Calculated properties

ordered Ta0.75Nb0.25Ru [Pmmm, #47] (at 6 gigapascals) was studied in MACE-MPA-0 (machine-learned potential), where its volume equals 16 Å3/atom.
An ultrathin sheet of GaS (gallium sulfide) (keeping the GaSe lattice) was studied in PBEsol, where its CBM depth below vacuum equals 4.5 eV.
PbAs2CSe5 [P3m1] was studied in HSE06, where its theoretical Eg^dir equals 0.406 eV.
Within PBEsol, intermetallic RuAl2 [Fddd, #70] (remark: doubtful: the gap is so narrow that the bands may be crossed or inverted) is found to have a theoretical Eg^dir of 1.230 eV.
BeH2 [P3121] was studied in PBE, where its density equals 0.780 g/cm3, its mean nearest-neighbour (NN) spacing equals 1.431 Å, its a equals 4.212 Å, its unit-cell parameter c equals 4.582 Å and its H-site bond length averaged over the 2 nearest neighbours equals 1.433 Å. In experiments on BeH2 (amorphous), the density is 0.65 g/cm³ (298 K).
AgMnF3 (silver manganese fluoride) [R-3, #148] was studied in PBE+U, where its formation energy from the elements equals -2.2 eV atom⁻¹.
Bi2O2Se [I4/mmm, #139] was studied in PET-MAD-S 1.6 (machine-learned potential), where its volume equals 19 Å3/atom. Experimentally, it has a volume of 18.49 Å³/atom (diffraction).
intermetallic Fe4Co3 [R-3m, #166] (at 2.5 gigapascals) was studied in PBE, where its DOS within ~0.2 eV of EF equals 1.141 states/eV per atom, its degree of spin polarisation around EF equals -55.03 % and its largest local spin magnetic moment μ_spin equals 2.551 μ_B.
YGe2TaO6 [P4/mmm, #123] (at 12 gigapascals) was studied in PBE, where its volume equals 13 Å3/atom.
PbTiO2Te [Pmm2, #25] was studied in r2SCAN+rVV10, where its DOS within ~0.2 eV of EF equals 0.089 states/eV per atom.
Within LDA, FeCoMn2B4 [Pm] is found to have a Mn-site bond length averaged over the 7 nearest neighbours of 2.126 Å.
Within r2SCAN, Sn3Ge2Si [Cm, #8] (uniaxial strain ∥ [100]: -3.6%) is found to have a volume of 28 Å3/atom.
Within PBEsol, GeS [R3m, #160] (-4.5% (0001) biaxial strain, out-of-plane dimension fixed) is found to have an E_strain of 43.42 meV per atom and an average in-plane stress (σxx + σyy)/2 (tensile > 0) of -8.258 GPa.
Within PBE, an ultrathin sheet of ordered W0.25Mo0.75O3 (biaxial in-plane strain ε = -1%) is found to have a theoretical Eg^dir of 2.470 eV.
Within MACE-MPA-0+D3(BJ) (machine-learned potential), wurtzite ZnTe is found to have a volume of 29 Å3/atom. In experiments on ZnTe (P63mc), the volume is 27.59 Å³/atom (diffraction).
Within PBEsol, Si2CGe [P3m1] (+0.8% uniaxial strain along [11-20]) is found to have a DOS within ~0.2 eV of EF of 0.192 states/eV per atom and an axial stress under uniaxial loading (tensile positive) of 0.697 GPa.